Simulation summary

SnPtMgLi in No. 216 / PBEsol / elastic stiffness constant C44: 76.28 GPa / Poisson's ratio ν_H in the Hill approximation: 0.298 / longitudinal wave velocity of the polycrystalline aggregate: 4.272 km s⁻¹ / transverse acoustic velocity v_T in polycrystalline form: 2.293 km s⁻¹ / Debye temperature from elastic constants: 299.4 K
SiSn in R-3m / PET-MAD-S 1.6 (machine-learned potential) / elastic stiffness constant C44: 28.41 GPa
SnCaSc₂O₆ in No. 146 / MACE-MPA-0 (machine-learned potential) / elastic stiffness constant C44: 68.17 GPa / Poisson's ratio ν_H in the Hill approximation: 0.296 / longitudinal wave velocity of the polycrystalline aggregate: 7.300 km s⁻¹ / transverse acoustic velocity v_T in polycrystalline form: 3.930 km s⁻¹ / Debye temperature from elastic constants: 557.5 K
B2 TiRu in Pm-3m / PBE / elastic stiffness constant C44: 86.60 GPa / Poisson's ratio ν_H in the Hill approximation: 0.287 / longitudinal wave velocity of the polycrystalline aggregate: 6.530 km s⁻¹ / transverse acoustic velocity v_T in polycrystalline form: 3.569 km s⁻¹ / Debye temperature from elastic constants: 484.9 K
Nb₂TaZrN₄ in No. 156 / SevenNet-l3i5 (machine-learned potential) / elastic stiffness constant C44: 146.9 GPa / Poisson's ratio ν_H in the Hill approximation: 0.298 / longitudinal wave velocity of the polycrystalline aggregate: 7.306 km s⁻¹ / transverse acoustic velocity v_T in polycrystalline form: 3.916 km s⁻¹ / Debye temperature from elastic constants: 582.7 K
WMoCSi in P3m1 / PET-MAD-S 1.6 (machine-learned potential) / elastic stiffness constant C44: 183.3 GPa / Poisson's ratio ν_H in the Hill approximation: 0.270 / longitudinal wave velocity of the polycrystalline aggregate: 6.503 km s⁻¹ / transverse acoustic velocity v_T in polycrystalline form: 3.650 km s⁻¹ / Debye temperature from elastic constants: 521.2 K
HfMo2CN2 in P3m1 / PET-OMat-S (machine-learned potential) / elastic stiffness constant C44: 59.62 GPa / Poisson's ratio ν_H in the Hill approximation: 0.359 / longitudinal wave velocity of the polycrystalline aggregate: 6.133 km s⁻¹ / transverse acoustic velocity v_T in polycrystalline form: 2.873 km s⁻¹ / Debye temperature from elastic constants: 435.1 K
In₃P₂As in No. 119 / PBE / elastic stiffness constant C44: 37.94 GPa / Poisson's ratio ν_H in the Hill approximation: 0.277 / hardness (Vickers, empirical estimate): 4.358 GPa / longitudinal wave velocity of the polycrystalline aggregate: 4.395 km s⁻¹ / transverse acoustic velocity v_T in polycrystalline form: 2.439 km s⁻¹ / Debye temperature from elastic constants: 268.1 K
PbB₂SiO₆ in No. 148 / MACE-MPA-0 (machine-learned potential) / elastic stiffness constant C44: 43.84 GPa / Poisson's ratio ν_H in the Hill approximation: 0.301 / longitudinal wave velocity of the polycrystalline aggregate: 6.461 km s⁻¹ / transverse acoustic velocity v_T in polycrystalline form: 3.450 km s⁻¹ / Debye temperature from elastic constants: 522.1 K
HgZn₆Te₇ in No. 160 / Stillinger-Weber (force field) / elastic stiffness constant C44: 16.82 GPa / Poisson's ratio ν_H in the Hill approximation: 0.331 / longitudinal wave velocity of the polycrystalline aggregate: 3.523 km s⁻¹ / transverse acoustic velocity v_T in polycrystalline form: 1.770 km s⁻¹ / Debye temperature from elastic constants: 192.2 K
ordered In₀.₅Ga₀.₅Sb in No. 156 / LDA (remark: doubtful) / elastic stiffness constant C44: 21.59 GPa / Poisson's ratio ν_H in the Hill approximation: 0.280 / hardness (Vickers, empirical estimate): 3.860 GPa / longitudinal wave velocity of the polycrystalline aggregate: 3.805 km s⁻¹ / transverse acoustic velocity v_T in polycrystalline form: 2.103 km s⁻¹ / Debye temperature from elastic constants: 222.7 K
MgCd2ZnTe4 in P3m1 / PET-OMat-S+D3(BJ) (machine-learned potential) / elastic stiffness constant C44: 10.60 GPa / Poisson's ratio ν_H in the Hill approximation: 0.355 / longitudinal wave velocity of the polycrystalline aggregate: 3.318 km s⁻¹ / transverse acoustic velocity v_T in polycrystalline form: 1.571 km s⁻¹ / Debye temperature from elastic constants: 164.7 K
YAuSe₂ in No. 156 / SevenNet-0 (machine-learned potential) (remark: doubtful: it relaxed to a cell whose proportions differ from the given one's by over 8%) / elastic stiffness constant C44: 3.16 GPa / Poisson's ratio ν_H in the Hill approximation: 0.352
rutile SnO₂ / MACE-MPA-0+D3(BJ) (machine-learned potential) / elastic stiffness constant C44: 87.97 GPa / Poisson's ratio ν_H in the Hill approximation: 0.298 / longitudinal wave velocity of the polycrystalline aggregate: 6.629 km s⁻¹ / transverse acoustic velocity v_T in polycrystalline form: 3.556 km s⁻¹ / Debye temperature from elastic constants: 511.7 K [measured: C44 = 103.1 GPa (cassiterite (rutile structure), 298 K), Poisson's ratio = 0.29 (single crystal, Voigt-Reuss-Hill average of ultrasonic elastic constants), longitudinal speed of sound = 6.91 km/s (polycrystal, ultrasonic), transverse speed of sound = 3.75 km/s (rutile, polycrystal), Debye temperature = 570 K]
In₂Ni₃ in No. 166 / PET-OMat-S (machine-learned potential) / elastic stiffness constant C44: 36.95 GPa
ordered ZrS₁.₇₅Se₀.₂₅ in No. 160 / SevenNet-l3i5 (machine-learned potential) / elastic stiffness constant C44: 20.61 GPa
SnZn₂GeO₆ in No. 146 / MACE-MPA-0 (machine-learned potential) / elastic stiffness constant C44: 75.60 GPa / Poisson's ratio ν_H in the Hill approximation: 0.305 / longitudinal wave velocity of the polycrystalline aggregate: 6.766 km s⁻¹ / transverse acoustic velocity v_T in polycrystalline form: 3.582 km s⁻¹ / Debye temperature from elastic constants: 539.0 K
TaZrC₂ in No. 123 / PET-OMat-S (machine-learned potential) / elastic stiffness constant C44: 167.2 GPa / Poisson's ratio ν_H in the Hill approximation: 0.216 / longitudinal wave velocity of the polycrystalline aggregate: 7.099 km s⁻¹ / transverse acoustic velocity v_T in polycrystalline form: 4.274 km s⁻¹ / Debye temperature from elastic constants: 614.2 K
Mo₂VN₃ in No. 155 / SevenNet-l3i5 (machine-learned potential) / elastic stiffness constant C44: 91.89 GPa / Poisson's ratio ν_H in the Hill approximation: 0.342 / longitudinal wave velocity of the polycrystalline aggregate: 7.643 km s⁻¹ / transverse acoustic velocity v_T in polycrystalline form: 3.745 km s⁻¹ / Debye temperature from elastic constants: 586.3 K
Ni₆CoFe in No. 123 / SevenNet-l3i5 (machine-learned potential) / elastic stiffness constant C44: 128.6 GPa / Poisson's ratio ν_H in the Hill approximation: 0.316 / longitudinal wave velocity of the polycrystalline aggregate: 5.958 km s⁻¹ / transverse acoustic velocity v_T in polycrystalline form: 3.092 km s⁻¹ / Debye temperature from elastic constants: 464.5 K
CuPb₂S₃ in No. 174 / PET-OMat-S (machine-learned potential) / elastic stiffness constant C44: 0.66 GPa
VSiC2 in P3m1 / PET-MAD-S 1.6 (machine-learned potential) / elastic stiffness constant C44: 81.19 GPa / Poisson's ratio ν_H in the Hill approximation: 0.284 / longitudinal wave velocity of the polycrystalline aggregate: 9.495 km s⁻¹ / transverse acoustic velocity v_T in polycrystalline form: 5.211 km s⁻¹ / Debye temperature from elastic constants: 779.5 K
ordered NiAs₀.₅Sb₀.₅ in No. 187 / MACE-MPA-0 (machine-learned potential) / elastic stiffness constant C44: 52.86 GPa
Rb₄PBr in No. 187 / PET-MAD-S 1.6 (machine-learned potential) / elastic stiffness constant C44: 7.66 GPa
Ni2MgSn in Fm-3m / PBE / elastic stiffness constant C44: 69.71 GPa / Poisson's ratio ν_H in the Hill approximation: 0.328 / longitudinal wave velocity of the polycrystalline aggregate: 4.771 km s⁻¹ / transverse acoustic velocity v_T in polycrystalline form: 2.415 km s⁻¹ / Debye temperature from elastic constants: 325.2 K
Al₂Ni₇Si₂ in No. 187 / PET-OMat-S (machine-learned potential) / elastic stiffness constant C44: 51.89 GPa
ZnGeN2 in R-3m / PET-OMAD-S+D3(BJ) (machine-learned potential) / elastic stiffness constant C44: 65.05 GPa / Poisson's ratio ν_H in the Hill approximation: 0.273 / longitudinal wave velocity of the polycrystalline aggregate: 7.089 km s⁻¹ / transverse acoustic velocity v_T in polycrystalline form: 3.965 km s⁻¹ / Debye temperature from elastic constants: 625.8 K
wurtzite GaSb in No. 186 / PBE (remark: doubtful) / elastic stiffness constant C44: 22.87 GPa / Poisson's ratio ν_H in the Hill approximation: 0.257 / hardness (Vickers, empirical estimate): 4.038 GPa / longitudinal wave velocity of the polycrystalline aggregate: 3.921 km s⁻¹ / transverse acoustic velocity v_T in polycrystalline form: 2.244 km s⁻¹ / Debye temperature from elastic constants: 239.0 K [measured: GaSb (F-43m): microindentation hardness = 4.48 GPa, longitudinal speed of sound = 4.26 km/s (298 K), transverse speed of sound = 2.52 km/s, Debye temperature = 265 K; GaSb (zincblende, F-43m): Poisson's ratio = 0.31]
ordered W₀.₅Mo₀.₅O₂ in No. 187 / PBE+U+D3(BJ) (remark: doubtful) / elastic stiffness constant C44: 9.79 GPa / Poisson's ratio ν_H in the Hill approximation: 0.270
Zn4TeSe3 in R3m / Stillinger-Weber (force field) / elastic stiffness constant C44: 24.77 GPa
Al₂GaInS₆ in No. 146 / MACE-MPA-0 (machine-learned potential) / elastic stiffness constant C44: 16.29 GPa
SnMg₂GeO₆ in No. 146 / MACE-MPA-0 (machine-learned potential) / elastic stiffness constant C44: 69.01 GPa / Poisson's ratio ν_H in the Hill approximation: 0.272 / longitudinal wave velocity of the polycrystalline aggregate: 7.093 km s⁻¹ / transverse acoustic velocity v_T in polycrystalline form: 3.968 km s⁻¹ / Debye temperature from elastic constants: 593.0 K